crystal & symmetry & case & theory & remark & result & measured \\
\hline
anatase TiO2 with 1 Ti replaced by Si in a supercell of 8 formula units & - & (001) film at 0% biaxial strain, space group P-42m & HSE06 on r2SCAN+rVV10 geometries & not checked against measurements & theoretical bandgap energy 3.34 eV & - \\
polar o-Hf0.5Zr0.5O2 with 6.25% of the cations replaced by Ge & - & clamped to the polar phase's (111) plane at 0% biaxial strain, in its own lowest orientation, one quasi-random Hf15Zr15Ge2O64 cell & LDA & not checked against measurements & theoretical bandgap energy (counting any defect levels) 3.75 eV & - \\
samarium-doped Hf0.5Zr0.5O2, monoclinic P21/c polymorph, 18.8% cation-site substitution, 4.69% of O sites vacant as compensation & - & stress-free, one quasi-random Hf13Zr13Sm6O61 cell & r²SCAN & not checked against measurements; 4f levels left out & theoretical bandgap energy (counting any defect levels) 4.20 eV & - \\
cubic rocksalt (B1) Al0.67Sc0.33N with 8.33% yttrium substitution on the cation sublattice & - & stress-free, one quasi-random Al28Sc16Y4N48 cell & HSE06 on r2SCAN+rVV10 geometries & this method missed its lab check & theoretical bandgap energy (counting any defect levels) 2.13 eV & - \\
180° wall between polar domains on the (31-40) plane of wurtzite BeO & - & an IDB* with a kink every 3½ cells, whose step moves those kinks, at +4% biaxial strain across the polar axis & r2SCAN+rVV10 & not checked against measurements; small changes of the gap are unreliable & theoretical bandgap energy (of a single domain, on the supercell's k-mesh) 7.67 eV; theoretical bandgap energy (with the walls, on the supercell's k-mesh) 7.58 eV; valence-band offset relative to a single domain 0.05 eV; conduction band minimum relative to that of a single domain -0.03 eV & - \\
Sc-doped layered hexagonal GaN (50% of cation sites, layers held flat) & - & clamped to the wurtzite phase's (0001) plane at 0% biaxial strain, one quasi-random Ga24Sc24N48 cell & HSE06 on r2SCAN+rVV10 geometries & this method missed its lab check & theoretical bandgap energy (counting any defect levels) 2.54 eV & - \\
yttrium-doped wurtzite GaN (16.7% of cation sites) & - & stress-free, one quasi-random Ga40Y8N48 cell & HSE06 on r2SCAN+rVV10 geometries & this method missed its lab check & theoretical bandgap energy (counting any defect levels) 3.16 eV & - \\
RhI3 & C2/m, monoclinic & - & optB88-vdW//rev-vdW-DF2 & on a k-mesh that can miss the band edges & theoretical bandgap energy 0.92 eV & optical gap = 1.2 eV (powder) \\
wurtzite GaN with B on 8.33% of the cation sites & - & (0001) film at -1% biaxial strain, one quasi-random Ga44B4N48 cell, lowest unconstrained path found for polarization reversal in 48 formula units & HSE06 on r2SCAN+rVV10 geometries & - & theoretical bandgap energy (at the transition state) 3.22 eV & - \\
antipolar orthorhombic (Pbca) Hf0.5Zr0.5O2 with Y on 6.25% of the cation sites and compensating vacancies on 1.56% of the O sites & - & clamped to the polar phase's (111) plane at +1% biaxial strain, in its own lowest orientation, one quasi-random Hf15Zr15Y2O63 cell & HSE06 on r2SCAN+rVV10 geometries & not checked against measurements & theoretical bandgap energy (counting any defect levels) 5.10 eV & - \\
wurtzite AlN co-doped with Li (16.7% of cation sites) and V (16.7% of cation sites) & - & stress-free, one quasi-random Al32Li8V8N48 cell & HSE06 on r2SCAN+rVV10 geometries & this method missed its lab check; a structure wasn't relaxed in its final electronic state; a structure has almost no gap, so the k-mesh may be too coarse & theoretical bandgap energy (counting any defect levels) 0.66 eV & - \\
Gd,Si-codoped t-HfO2 (P42/nmc) with 6.25% Gd and 3.12% Si on the cation sublattice and 1.56% of O sites vacant for charge compensation & - & stress-free, one quasi-random Hf29Gd2SiO63 cell & GGA-PBEsol & not checked against measurements; the tetragonal cell is distorted, and is tetragonal only on average; 4f levels left out & theoretical bandgap energy (counting any defect levels) 4.29 eV & - \\
HfO2:(La,Mo) in the polar Pca2₁ phase, on 6.25% and 3.12% of cation sites respectively & - & stress-free, one quasi-random Hf29La2MoO64 cell & HSE06 & not checked against measurements & theoretical bandgap energy (counting any defect levels) 3.45 eV & - \\
0°-aligned PtS2-on-HfS2 heterobilayer in the AbC AbC registry & - & sites lettered from the bottom, anions in capitals, strained to a common lattice & rev-vdW-DF2 with spin-orbit coupling & not checked against measurements & theoretical bandgap energy 0.77 eV & - \\
scandium-doped wurtzite AlN (50% of cation sites) & - & (0001) film at 0% biaxial strain, one quasi-random Al24Sc24N48 cell & HSE06 on r2SCAN+rVV10 geometries & this method missed its lab check & theoretical bandgap energy (counting any defect levels) 3.60 eV & - \\
antipolar Pbca phase of HfO2 with Ca and Mo substituted on 6.25% and 6.25% of the cation sites, respectively & - & stress-free, one quasi-random Hf28Ca2Mo2O64 cell & HSE06 on r2SCAN+rVV10 geometries & not checked against measurements & theoretical bandgap energy (counting any defect levels) 3.08 eV & - \\
wurtzite ZnO & - & (0001) film at -2% biaxial strain & HSE06 on r2SCAN+rVV10 geometries & this method missed its lab check & theoretical bandgap energy 2.54 eV & - \\
wurtzite GaN co-doped with Ca (25% of cation sites) and Zr (25% of cation sites) & - & stress-free, one quasi-random Ga24Ca12Zr12N48 cell, uniform polarization reversal through the layered hexagonal structure & HSE06 on r2SCAN+rVV10 geometries & - & theoretical bandgap energy (at the transition state) 2.15 eV & - \\
polar o-HfO2 with 6.25% of the cations replaced by Ti & - & stress-free, one quasi-random Hf30Ti2O64 cell, lowest unconstrained path found for polarization reversal in 32 formula units & HSE06 on r2SCAN+rVV10 geometries & - & theoretical bandgap energy (at the transition state) 4.60 eV & - \\
Ce-doped t-Hf0.25Zr0.75O2 (P42/nmc, 3.12% Ce on cation sites) & - & stress-free, one quasi-random Zr24Hf7CeO64 cell & HSE06 & not checked against measurements & theoretical bandgap energy (counting any defect levels) 4.45 eV & - \\
polar orthorhombic (Pca21) Hf0.5Zr0.5O2 with Ca on 3.12% of the cation sites and compensating vacancies on 1.56% of the O sites & - & (111) film at -2% biaxial strain, one quasi-random Zr16Hf15CaO63 cell, uniform polarization reversal with the polar and spacer layers swapping roles & HSE06 on r2SCAN+rVV10 geometries & - & theoretical bandgap energy (at the transition state) 5.32 eV & - \\
polar orthorhombic (Pca21) ZrO2 with Ce on 6.25% of the cation sites, with the dopants filling adjacent cation planes in turn, normal to the polar phase's c axis & - & stress-free, Zr30Ce2O64 cell, uniform polarization reversal with oxygen crossing the cation planes, through Pbcm & HSE06 on r2SCAN+rVV10 geometries & - & theoretical bandgap energy (at the transition state) 3.91 eV & - \\
Pca2₁ HfO2 with 6.25% Sr on cation sites, compensated by vacancies on 3.12% of O sites & - & stress-free, one quasi-random Hf30Sr2O62 cell & HSE06 & not checked against measurements & theoretical bandgap energy (counting any defect levels) 5.22 eV & - \\
wurtzite AlN with Mg on 8.33% of the cation sites and Ti on 8.33% of the cation sites & - & (0001) film at +1% biaxial strain, one quasi-random Al40Mg4Ti4N48 cell & HSE06 on r2SCAN+rVV10 geometries & this method missed its lab check & theoretical bandgap energy (counting any defect levels) 3.15 eV & - \\